Compound & Space group & Case & Method & Remark & Calculated band gap [eV] & experiment \\
\hline
Ga$_{2}$TeSe & P6$_{3}$mc & under biaxial strain of +1.6% in the (0001) plane & GW (G₀W₀@PBEsol) & - & 0.54 & GaTe0.5Se0.5 (alloy, monoclinic, C2/m): band gap 1.8 eV (nanostructure, photoluminescence) \\
Ga$_{4}$As$_{3}$Sb & P$\bar{4}$3m & - & SCAN0 & doubtful: the cell isn't fully relaxed & 1.51 & GaAs0.75Sb0.25 (alloy, F-43m): band gap 1.08 eV (film, 300 K, photoemission) \\
silica & Cc & - & GW (G₀W₀@PBE) & - & 8.59 & SiO2 (amorphous, fused silica): band gap 9.0 eV (298 K) \\
HfZr5Se6 & P-62m & - & r2SCAN & - & 0.00 & - \\
chalcopyrite cadmium germanium phosphide & - & - & rSCAN & - & 1.21 & band gap 1.8 eV (0 K) \\
P2TeS8 & C2/m & - & HSE06+D3 & - & 1.78 & - \\
Zr$_{3}$SnPb$_{2}$O$_{9}$ & Cmmm & - & evGW@r²SCAN & - & 2.76 & - \\
C$_{6}$H$_{8}$Al$_{2}$O$_{4}$ & P$\bar{1}$ & under an applied pressure of 1.5 GPa & LC-ωPBE & - & 8.97 & - \\
NbV2Ge & Ama2 & on the lattice of NbV2Si & HISS+SOC & - & 0.00 & - \\
Bi$_{2}$NiMn$_{6}$ & P$\bar{6}$2m & under biaxial strain of -2% in the (10$\bar{1}$0) plane & HSE06 & - & 0.00 & - \\
Ge$_{3}$Cl$_{8}$ & F$\bar{4}$3c & under an applied pressure of 6 GPa & GW (G₀W₀@PBE) & - & 6.02 & - \\
RuCeAsO & P4/nmm & - & HSE06 & - & 0.00 & - \\
RhSr$_{2}$H$_{5}$ & I4mm & - & HSE06 & - & 1.09 & - \\
La$_{2}$MgPbO$_{5}$ & Immm & keeping the BaMgLa$_{2}$O$_{5}$ lattice & HSE06 & - & 2.83 & - \\
CuMo$_{4}$Ti & F$\bar{4}$3m & - & PBEsol+SOC & - & 0.00 & - \\
In2CaF4 & I4/mmm & - & evGW0@r²SCAN & - & 2.52 & - \\